Benchmark for ZrCu5 (F-43m)

Lattice constant a: calculated: PBEsol 6.796 Å; r2SCAN 6.825 Å | experiment: 6.87 Å